Rh2WO6 (space group P42/mnm)
functional: r²SCAN
net moment: 0.00 μB per atom

ZnFeB4C16N16 (space group P-3m1)
functional: r2SCAN+rVV10
net moment: 0.00 μB per atom

O4SnZr (space group Cmmm, no. 65)
functional: r2SCAN+rVV10
energy of formation: -2.83 eV per atom

Pb3Bi2S6 (space group C2/m)
functional: r2SCAN+rVV10
net moment: 0.00 μB per atom

TaB (space group Cmcm)
functional: r2SCAN+rVV10
bulk modulus: 305 GPa
experiment: bulk modulus 302 GPa (compression measurement)

C2ThU (space group R-3m, no. 166)
functional: r²SCAN
density: 12.15 g/cm³
energy above competing phases: -17 meV/atom
cohesive energy: 7.02 eV/atom
states at Fermi level: 0.46 per eV per atom

AsCdInS (space group R3m, no. 160)
functional: r²SCAN
density: 5.13 g/cm³
energy above competing phases: 20 meV/atom
cohesive energy: 2.90 eV/atom

(211)-oriented Si2Ti3 surface (space group P4/mbm, no. 127)
functional: r²SCAN
surface energy: 2.12 J/m²